Calculated properties

compound & symmetry & case & functional & remark & result & experiment \\
\hline
CNNbTa & #160 & - & revTPSS & - & density of states within about 0.2 eV of the Fermi energy 0.304 states/eV per atom; average Fermi velocity 7.816 10⁵ m/s & - \\
Eu2SrPBi & P4/mmm & on the lattice of Ba2SrPBi & WC & doubtful & density of states within about 0.2 eV of the Fermi energy 0.608 states/eV per atom; spin polarization near E$_F$ 88.54 % & - \\
Co$_6$NbTa & #187 & - & PW91 & - & density of states within about 0.2 eV of the Fermi energy 0.912 states/eV per atom & - \\
C$_2$Sn & #164 & - & DFT (PBE) & - & density of states within about 0.2 eV of the Fermi energy 0.193 states/eV per atom & - \\
FFe$_2$H & #115 & at 6 GPa & DFT (PBEsol) & - & density of states within about 0.2 eV of the Fermi energy 0.695 states/eV per atom; average Fermi velocity 2.460 10⁵ m/s; spin polarization near E$_F$ -78.12 %; maximum local spin moment 2.671 Bohr magnetons & - \\
Al$_3$Ti & #25 & - & DFT (PBE) & - & density of states within about 0.2 eV of the Fermi energy 0.665 states/eV per atom; isotropic shear modulus μ (Hill approximation) 62.87 GPa; Hill Young's modulus E$_H$ 155.2 GPa; energy relative to the I4/mmm phase 159.1 meV atom⁻¹; Poisson's ratio from the Hill-averaged bulk and shear moduli 0.234; longitudinal acoustic velocity (polycrystalline average) 7.418 km s⁻¹ & Al3Ti (tI8, I4/mmm): shear modulus 93 GPa (polycrystal, average of single-crystal constants); Al3Ti (I4/mmm): Young's modulus 220 GPa (nanoindentation), Poisson's ratio 0.16 (single crystal) \\
InNiSbZn & #156 & +1% biaxial strain in the (0001) plane & DFT (PBEsol) & - & density of states within about 0.2 eV of the Fermi energy 0.399 states/eV per atom; average Fermi velocity 7.600 10⁵ m/s; strain-induced change in total energy 2.138 meV atom⁻¹; avg. in-plane stress (+ = tension) 1.639 GPa & - \\
CaCu5-type Cu$_5$Sr & - & - & DFT (PBEsol) & - & density of states within about 0.2 eV of the Fermi energy 0.480 states/eV per atom; directionally averaged bare plasma frequency 5.880 eV; basal-plane Drude plasma energy ħω_p 4.970 eV; Drude plasma frequency for light polarized along c 7.371 eV; ρ × λ (directional average) 10.01 10⁻¹⁶ Ω m²; in-plane ρλ product 12.50 10⁻¹⁶ Ω m² & - \\
PtAgCuAl & Pmmm & +0.5% uniaxial strain along [010] & DFT-LDA & - & density of states within about 0.2 eV of the Fermi energy 0.367 states/eV per atom; average Fermi velocity 7.225 10⁵ m/s & - \\
Co$_2$CuTa & #123 & on the lattice of TiTaCo2 & DFT (PBE) & - & density of states within about 0.2 eV of the Fermi energy 1.174 states/eV per atom; average Fermi velocity 2.587 10⁵ m/s; spin polarization near E$_F$ -5.28 %; maximum local spin moment 0.290 Bohr magnetons; directionally averaged bare plasma frequency 4.589 eV; basal-plane Drude plasma energy ħω_p 4.393 eV & - \\
PdMoTe4 & P-3m1 & - & LDA (VWN) & - & density of states within about 0.2 eV of the Fermi energy 0.641 states/eV per atom & - \\
Ge$_6$NbTi$_2$ & #21 & - & DFT-LDA & - & density of states within about 0.2 eV of the Fermi energy 0.329 states/eV per atom & - \\
CsCl-type FeV & - & - & DFT-LDA & - & density of states within about 0.2 eV of the Fermi energy 1.521 states/eV per atom; average Fermi velocity 2.530 10⁵ m/s; spin polarization near E$_F$ 54.98 %; maximum local spin moment 0.682 Bohr magnetons & ordered moment 0.91 μB (for Fe, ordered alloy, average Fe moment) \\
CdP$_2$Pb & #160 & - & DFT (PBEsol) & - & density of states within about 0.2 eV of the Fermi energy 0.196 states/eV per atom; average Fermi velocity 3.996 10⁵ m/s & - \\
AlN$_2$W & #44 & - & LAK & - & density of states within about 0.2 eV of the Fermi energy 0.271 states/eV per atom; average Fermi velocity 4.342 10⁵ m/s & - \\
Ge$_3$NbSi$_3$W$_2$ & #107 & - & DFT (PBEsol) & - & density of states within about 0.2 eV of the Fermi energy 0.250 states/eV per atom & - \\
γ-AlTi & #123 & - & DFT-LDA & - & density of states within about 0.2 eV of the Fermi energy 0.894 states/eV per atom; average Fermi velocity 3.748 10⁵ m/s & - \\
MoTi & #65 & - & DFT (r2SCAN) & - & density of states within about 0.2 eV of the Fermi energy 1.117 states/eV per atom; average Fermi velocity 4.634 10⁵ m/s & - \\
CaHfNi$_4$Si$_4$ & #12 & +2% uniaxial strain along [100] & PW91 & - & density of states within about 0.2 eV of the Fermi energy 0.649 states/eV per atom & - \\
L12 Pt$_3$Ti & #221 & +2.4% biaxial strain in the (001) plane & DFT-LDA & - & density of states within about 0.2 eV of the Fermi energy 0.450 states/eV per atom; average Fermi velocity 2.533 10⁵ m/s & - \\
CaAgO2 & Cmme & +2.4% uniaxial strain along [001] & DFT (PBEsol) & - & density of states within about 0.2 eV of the Fermi energy 0.180 states/eV per atom; strain-induced change in total energy 2.326 meV atom⁻¹; longitudinal stress in uniaxial tension (+) or compression (−) 2.604 GPa & - \\
NbO$_4$Ti & #119 & - & DFT (PBEsol) & - & density of states within about 0.2 eV of the Fermi energy 0.614 states/eV per atom; spin polarization near E$_F$ 64.13 %; maximum local spin moment 0.367 Bohr magnetons & - \\
rock-salt InP & - & - & DFT (r2SCAN) & - & density of states within about 0.2 eV of the Fermi energy 0.504 states/eV per atom; average Fermi velocity 6.875 10⁵ m/s & - \\
CoFeLa$_2$Si$_2$ & #115 & -2.25% biaxial strain in the (001) plane, other dimensions held & DFT-LDA & doubtful: the average over energy may be far from the value at the Fermi level itself, and can even change the other way & density of states within about 0.2 eV of the Fermi energy 0.450 states/eV per atom & - \\
As$_2$MnNb & #164 & -1% biaxial strain in the (0001) plane & PW91 & - & density of states within about 0.2 eV of the Fermi energy 0.571 states/eV per atom; average Fermi velocity 2.994 10⁵ m/s; spin polarization near E$_F$ -20.01 %; maximum local spin moment 2.195 Bohr magnetons & - \\
Ag$_2$In & #194 & - & DFT (PBEsol) & - & density of states within about 0.2 eV of the Fermi energy 0.251 states/eV per atom & - \\
alpha-OSn & - & -1.6% biaxial strain in the (100) plane & LDA (VWN) & - & density of states within about 0.2 eV of the Fermi energy 0.037 states/eV per atom & - \\
AgAu$_3$Cu$_2$Sn$_2$ & #6 & -1.5% biaxial strain in the (001) plane & DFT (PBE) & - & density of states within about 0.2 eV of the Fermi energy 0.324 states/eV per atom; strain-induced change in total energy 2.474 meV atom⁻¹; avg. in-plane stress (+ = tension) -1.448 GPa & - \\
MoO$_5$W & #38 & +3.6% biaxial strain in the (001) plane, other dimensions held & DFT-LDA & - & density of states within about 0.2 eV of the Fermi energy 0.377 states/eV per atom; strain-induced change in total energy 62.22 meV atom⁻¹; avg. in-plane stress (+ = tension) 19.52 GPa & - \\
C$_4$TaV$_3$ & #65 & - & vdW-DF-cx & - & density of states within about 0.2 eV of the Fermi energy 0.492 states/eV per atom & - \\
S$_6$SnY$_2$Zn & #187 & - & DFT (PBE) & doubtful & density of states within about 0.2 eV of the Fermi energy 0.192 states/eV per atom & - \\
AlMgSi & #129 & on the lattice of NaAlSi & DFT (PBE) & - & density of states within about 0.2 eV of the Fermi energy 0.380 states/eV per atom & - \\